{"compound": "NaAg4Br5", "space_group": "No. 139", "system": "-0.8% biaxial strain parallel to (001)", "method": "r²SCAN", "energy relative to the unstrained cell [meV/atom]": 0.637, "mean in-plane stress, positive in tension [GPa]": -0.534}
{"compound": "NaNbO3", "space_group": "R3m", "method": "r²SCAN", "mean electronic relative permittivity": 4.738, "long-wavelength refractive index (mean over directions)": 2.177, "birefringence (extraordinary less ordinary index)": -0.092}
{"compound": "Ti2Si5C7", "space_group": "No. 160", "method": "r²SCAN", "mean electron mass [electron masses]": 0.51}
{"compound": "C11b molybdenum digermanide", "system": "ε_[100] = -2.4%, uniaxial", "method": "HSE06", "volume [Å³ per atom]": 14.6, "observed": "unstrained MoGe2 (Pnma): volume 15.65 Å³/atom (diffraction)"}
{"compound": "Rb4Na2PAs", "space_group": "No. 187", "system": "fixed K4Na2PAs cell", "method": "r²SCAN", "mean distance to the nearest neighbour [Å]": 3.235, "mean distance from the Rb site to its 11 nearest neighbours [Å]": 3.495}
{"compound": "TiPd2Zn", "space_group": "No. 139", "method": "revTPSS", "volume [Å³ per atom]": 14.3}
{"compound": "BeInAlSe4", "space_group": "I-4", "method": "r2SCAN+rVV10", "volume [Å³ per atom]": 23.8}
{"compound": "LaRh3Al2", "space_group": "No. 191", "method": "GAM", "density of states within about 0.2 eV of the Fermi level [states/eV per atom]": 0.611}
{"compound": "BaAg4Sb2", "space_group": "No. 166", "system": "fixed SrAg4Sb2 cell", "method": "HSE06", "density of states within about 0.2 eV of the Fermi level [states/eV per atom]": 0.101}
{"compound": "ScZnPO", "space_group": "No. 129", "method": "PET-OMAD-S (machine-learned potential)", "remark": "without LO-TO splitting", "top optical phonon [cm⁻¹]": 541}
{"compound": "MgHgO2", "space_group": "R-3m", "system": "-1.2% uniaxial strain along [0001]", "method": "r²SCAN", "lattice constant a [Å]": 3.207, "lattice constant c [Å]": 17.90, "density [g/cm³]": 8.025, "mean distance to the nearest neighbour [Å]": 2.015, "longest distance from O to its first shell of neighbours [Å]": 2.104, "mean transverse strain [%]": 0.345}
{"compound": "Mg4TiAg", "space_group": "P4/mmm", "method": "HSE06", "remark": "doubtful: it includes the strain energy of another functional's geometry", "energy of formation [eV per atom]": 0.03}
{"compound": "Zr2CoIr3In2", "space_group": "No. 21", "system": "+3% biaxial strain parallel to (010)", "method": "rev-vdW-DF2", "net moment [μB per atom]": 0.09}
{"compound": "h-gallium telluride", "system": "ε_[1-100] = +2.4%, uniaxial", "method": "rVV10", "lowest optical phonon at the zone centre (negative if imaginary) [cm⁻¹]": 16.09}
{"compound": "BS", "space_group": "Fmm2", "system": "on the lattice of BSe", "method": "HSE06+D3", "mean distance to the nearest neighbour [Å]": 1.877, "mean distance from the S site to its 3 nearest neighbours [Å]": 2.025}
{"compound": "CuInAl3GaO8", "space_group": "No. 160", "system": "-1.5% biaxial strain parallel to (0001)", "method": "HSE06", "calculated smallest direct gap [eV]": 1.623, "energy relative to the unstrained cell [meV/atom]": 5.015, "mean in-plane stress, positive in tension [GPa]": -5.405}
{"compound": "Cu2Ga2STe3", "space_group": "No. 5", "system": "under +1.8% shear between [100] and [010]", "method": "r²SCAN", "lowest optical phonon at the zone centre (negative if imaginary) [cm⁻¹]": 63.30}
{"compound": "Al5PSb4", "space_group": "No. 82", "system": "+1.2% biaxial strain parallel to (001)", "method": "r²SCAN", "energy relative to the unstrained cell [meV/atom]": 2.334, "mean in-plane stress, positive in tension [GPa]": 1.120}
{"compound": "BaGe2Si2", "space_group": "No. 164", "method": "HSE06", "density of states within about 0.2 eV of the Fermi level [states/eV per atom]": 0.239}
{"compound": "Pb2CuS3", "space_group": "No. 71", "method": "HSE06", "density of states within about 0.2 eV of the Fermi level [states/eV per atom]": 0.104, "shear modulus (Hill average) [GPa]": 25.24, "Young's modulus (Hill average) [GPa]": 66.05, "Poisson's ratio (Hill average)": 0.308, "longitudinal speed of sound in a polycrystal [km/s]": 3.636, "transverse speed of sound in a polycrystal [km/s]": 1.914}
{"compound": "TiTa2W", "space_group": "P4/mmm", "method": "LDA", "lowest optical phonon at the zone centre (negative if imaginary) [cm⁻¹]": 91.42}
{"compound": "VRh", "space_group": "No. 10", "system": "+2% biaxial strain parallel to (001)", "method": "PET-OMat-S (machine-learned potential)", "energy relative to the unstrained cell [meV/atom]": 12.29, "mean in-plane stress, positive in tension [GPa]": 6.870}
{"compound": "Bi4Sb2S3", "space_group": "No. 164", "method": "rVV10", "elastic constant C13 [GPa]": 28.45, "elastic constant C33 [GPa]": 51.64, "elastic constant C44 [GPa]": 27.50, "Poisson's ratio (Hill average)": 0.266}
{"compound": "SnSiGe2", "space_group": "No. 25", "system": "under 1.5 GPa", "method": "r²SCAN", "volume [Å³ per atom]": 24.4}